DFT (r2SCAN) gives FeB-type titanium monoboride a formation energy from the elements of -0.9 eV atom⁻¹. Measurements on it find a formation enthalpy of -160.25 kJ/mol (298 K).
vdW-DF-cx gives jamesonite Pb4FeSb6S14 (remark: it relaxed far from the starting structure) a formation energy from the elements of -0.4 eV atom⁻¹.
r2SCAN+rVV10, corrected for spin-orbit coupling gives η-AuSn4 (No. 68) a formation energy from the elements of 0.0 eV atom⁻¹. Experimentally, AuSn4 (Aea2) has a formation enthalpy of -39.5 kJ/mol (by solution calorimetry).
rVV10 gives B19 MoPt a formation energy from the elements of -0.3 eV atom⁻¹.
hybrid DFT (HSE06) predicts that alpha-beryllium dibromide has a formation energy from the elements of -1.2 eV atom⁻¹. Measurements on BeBr2 (Ibam) find a formation enthalpy of -353.5 kJ/mol (298.15 K).
vdW-DF3-opt2 predicts that LiBO2 (P21/c) has a formation energy from the elements of -2.5 eV atom⁻¹. As measured, LiBO2 (P21/c) has a formation enthalpy of -1032.2 kJ/mol (298.15 K).
optB88-vdW predicts that cubic thorium oxide has a formation energy from the elements of -4.2 eV atom⁻¹. As measured, ThO2 (Fm-3m) has a formation enthalpy of -293 kcal/mol, or -4.24 eV/atom (fluorite, 298 K).
DFT (LDA) predicts that PbO-type iron monotelluride has a formation energy from the elements of 0.0 eV atom⁻¹.